Calculated properties

Zn4SnSe5 [Imm2, orthorhombic] (+1% biaxial strain in the (001) plane) was studied in DD-RSH-CAM, where its calculated minimum direct band gap equals 1.894 eV.
Within DD-r2SCANH, Al4As3Sb [Pmm2] (+1% biaxial strain in the (001) plane, other dimensions held) is found to have a calculated minimum direct band gap of 1.661 eV.
Cd2SeTe [R3m, rhombohedral] was studied in mBEEF, where its calculated minimum direct band gap equals 0.785 eV.
MgAsPN4 [Cc] was studied in r2SCAN50+SOC, where its calculated minimum direct band gap equals 7.201 eV.
Within GW (G₀W₀@PBE), ZnPb3S4 [Amm2, orthorhombic] is found to have a calculated minimum direct band gap of 1.355 eV.
InSc3N4 [P4/mmm, tetragonal] was studied in TASK, where its calculated minimum direct band gap equals 1.193 eV.
Within HSE06, Ga2Al3PAs4 [Imm2, orthorhombic] (at 2 GPa) is found to have a calculated minimum direct band gap of 2.069 eV.
Sr2SSe [P4/mmm, tetragonal] (-2.25% biaxial strain in the (110) plane) was studied in RS-DDH, where its calculated minimum direct band gap equals 3.501 eV.
Ge2N2O [Cmc21, orthorhombic] was studied in HSE06, where its calculated minimum direct band gap equals 4.563 eV.
Pb2SrO2Br2 [C2/m, monoclinic] (on the lattice of SrPb2O2Cl2) was studied in r2SCAN, where its calculated minimum direct band gap equals 2.766 eV.
ZrRb2Cl2Br4 [C2/m, monoclinic] (-1% uniaxial strain along [010]) was studied in HSE06, where its calculated minimum direct band gap equals 4.029 eV.
Within r2SCAN, MgRbN3O6 [R3, rhombohedral] is found to have a calculated minimum direct band gap of 3.143 eV.
Within BEEF-vdW, Ca2V2O7 [P-1] is found to have a calculated minimum direct band gap of 2.903 eV. Experimentally, it has a band gap of 2.67 eV (powder, UV-visible absorption edge).
IrTaGe [F-43m, cubic] (+2% biaxial strain in the (110) plane, other dimensions held) was studied in HSE06, where its calculated minimum direct band gap equals 2.313 eV.
strontium thioaluminate [I422, tetragonal] (-0.8% biaxial strain in the (110) plane) was studied in DSH, where its calculated minimum direct band gap equals 5.878 eV.
Within B1WC, Sn2TiS3Se3 [P3m1, trigonal] is found to have a calculated minimum direct band gap of 1.103 eV.
K2NaLiZn2Se4 [C222] was studied in HSE06, where its calculated minimum direct band gap equals 2.571 eV.
Within HISS, Cd4ZnSSe4 [Imm2, orthorhombic] is found to have a calculated minimum direct band gap of 2.065 eV.
Within sX-LDA, BSiPN4 [R3, rhombohedral] (+1.5% biaxial strain in the (10-10) plane) is found to have a calculated minimum direct band gap of 5.615 eV.
Mo2SSe2Te [Pm] (+2% biaxial strain in the (001) plane) was studied in rVV10, where its calculated minimum direct band gap equals 1.020 eV.
Within TM, Ga4Al3P7 [R3m] (on the lattice of Ga4Al3As7) is found to have a calculated minimum direct band gap of 1.478 eV.
AlGaIn2O6 [P-6m2, hexagonal] (at 10 GPa) was studied in HSE06, where its calculated minimum direct band gap equals 4.256 eV.
Within HSE06, PbAlO3 [P-31m, trigonal] is found to have a calculated minimum direct band gap of 1.211 eV.
Within HSE06, Al3Ga2PSb4 [R3m, rhombohedral] (+3% shear strain between [0001] and [11-20]) is found to have a calculated minimum direct band gap of 0.647 eV, an energy relative to the unstrained structure of 2.468 meV/atom and a tangential stress of 0.966 GPa.
Within DD-PBE0, lithium aluminum disulfide [I-42d, tetragonal] is found to have a calculated minimum direct band gap of 5.292 eV.
Within r2SCAN0+SOC, K2WO2F4 [C2/m] is found to have a calculated minimum direct band gap of 5.337 eV.
Within HSE06+D3, ZrHf2SSe5 [Cm, monoclinic] (+1% biaxial strain in the (001) plane) is found to have a calculated minimum direct band gap of 2.051 eV, an energy relative to the unstrained structure of 2.069 meV/atom and a mean in-plane stress σ∥ (positive = tensile) of 1.361 GPa.
Within DD-r2SCANH+SOC, Sn6SiO8 [F-43m, cubic] is found to have a calculated minimum direct band gap of 3.138 eV.
Within r2SCAN, Zn2Pb2S3Te [R3m, rhombohedral] (on the lattice of Cd2Zn2S3Te) is found to have a calculated minimum direct band gap of 1.040 eV.
Within OFR2, Ge3Si7 [Imm2] is found to have a calculated minimum direct band gap of 0.521 eV.
Within rMGGAC, Na2LiAsSe4 [I-4] is found to have a calculated minimum direct band gap of 1.730 eV.
Ba6S5Te [C2/m] was studied in HSE06, where its calculated minimum direct band gap equals 2.964 eV.